Computed values

When HfNi6Al in P4/mmm is calculated with DFT (r2SCAN), the ΔE_f is -0.45 eV atom⁻¹.

We ran vdW-DF2 on Sr3ZnCuO5 in Imm2 (remark: doubtful: the cell and its end members may not have kept one structure) and found that its formation energy referenced to the Immm phases of Sr3Cu2O5 and Sr3Zn2O5 is -8.709 meV atom⁻¹.

When Zr2Pd3Si in R-3m is calculated with DFT (r2SCAN), the atomic volume is 16.6 A^3/atom.

When Zn8SnGe3O16 in Cm is calculated with r2SCAN+D3(BJ), the ΔE_f is -1.70 eV atom⁻¹.

When indium monosulfide (InS) in R-3m (shear strain of +1.5% between the [11-20] and [0001] directions) is calculated with r2SCANh, the computed energy band gap is 1.81 eV. When unstrained InS (orthorhombic, Pnnm) is measured, the band gap is 1.9 eV.

We ran GAM on ordered In0.2Ga0.8P in Imm2 and found that its computed energy band gap is 1.71 eV.

We ran PBEsol+DMFT on Ag2MnSbS4 in I-42m and found that its largest persistent d-electron local moment in the paramagnet is 4.381 Bohr magnetons and its highest instantaneous on-site magnetic moment of the d electrons is 4.440 Bohr magnetons.

When Ti3AlC in Pm-3m is calculated with DFT (PBEsol), the density of states N(E) averaged over approximately E_F ± 0.4 eV is 0.654 states/eV per atom, the Voigt–Reuss–Hill shear modulus is 108.6 GPa, the Young's modulus (Voigt–Reuss–Hill average) is 266.7 GPa, the elastic stiffness coefficient c11 is 347.7 GPa, the elastic stiffness coefficient c12 is 71.67 GPa and the elastic stiffness coefficient c44 is 92.39 GPa. Measurements on it find a shear modulus of 83.4 GPa (powder) and a Young's modulus of 208.9 GPa (powder).

We ran LDA+SOC on AuCu I and found that its density of states N(E) averaged over approximately E_F ± 0.2 eV is 0.297 states/eV per atom and its mean magnitude of the group velocity on the Fermi surface is 9.125 10⁵ m/s.

When KRhSe2 in P-3m1 is calculated with DFT (PBEsol), the lowest q = 0 optical phonon frequency ν_opt (minus sign if imaginary) is 96.39 1/cm.

We ran r2SCAN+D3(BJ)+SOC on SrAg5 in F-43m (at 1.5 GPa) and found that its computed energy band gap is 0.00 eV.

When Cu2Al2Se3S in Pm is calculated with DFT (PBEsol), the harmonic mean of the directional hole effective masses is 0.817 m_0, the Voigt–Reuss–Hill shear modulus is 6.64 GPa, the Young's modulus (Voigt–Reuss–Hill average) is 17.17 GPa, the highest Γ-point phonon frequency of the simulation cell is 457.9 1/cm, the formation energy referenced to the P42/m phases of CuAlSe2 and CuAlS2 is 0.352 meV atom⁻¹ and the Poisson's ratio from the Hill-averaged bulk and shear moduli is 0.292.